Simulation summary

Dion–Jacobson layered perovskite Ba₂CsNb₃O₁₀; HSE06; calculated least direct gap: 3.20 eV
cubic Li₃O₃Sc (Pm3̄m, #221); G₀W₀@r2SCAN; least direct gap by G0W0 from r2SCAN: 4.10 eV; excess of the least direct gap over the band gap by G0W0 from r2SCAN: 0.00 eV
monoclinic C₂La₂N₄O (C2/c, #15); PBE; density: 4.89 g/cm³; energy above competing phases: 23 meV/atom; cohesive energy: 6.65 eV/atom
triclinic rhodium orthovanadate (RhVO₄) (P1̄, #2); r2SCAN; density: 6.07 g/cm³; energy above competing phases: 31 meV/atom; cohesive energy: 5.40 eV/atom
orthorhombic AcFrS₄Si (P2₁2₁2₁, #19); HSEsol; calculated band gap: 4.05 eV
trigonal bismuth tellurium iodide (BiTeI) (P3m1, #156); r2SCAN+D3; volume: 38.6 Å³/atom
tetragonal Cu₂Mo₂Ti₃Zr₅ (P4mm, #99); r2SCAN; energy of formation: -0.05 eV/atom
orthorhombic Cs₂P₂Pt (Cmcm, #63); r2SCAN; volume: 32.3 Å³/atom
In2TiBr6 (Fm-3m); HSEsol; energy of formation: -1.05 eV/atom
cubic Mn₄Pt₃Sb₄ (P4̄3m, #215); PBE; energy of formation: -0.20 eV/atom
C-type lutetium disilicate; PBE0; calculated band gap: 7.25 eV; vs experiment: optical gap = 7.15 eV (10 K, exciton peak in synchrotron VUV luminescence excitation)
triclinic Co₂H₃Mn₂O₈ (P1, #1); r2SCAN+rVV10; largest atomic moment: 2.50 μB; magnetisation: 0.30 T; lead of parallel spins over the best other order: -39 meV per magnetic atom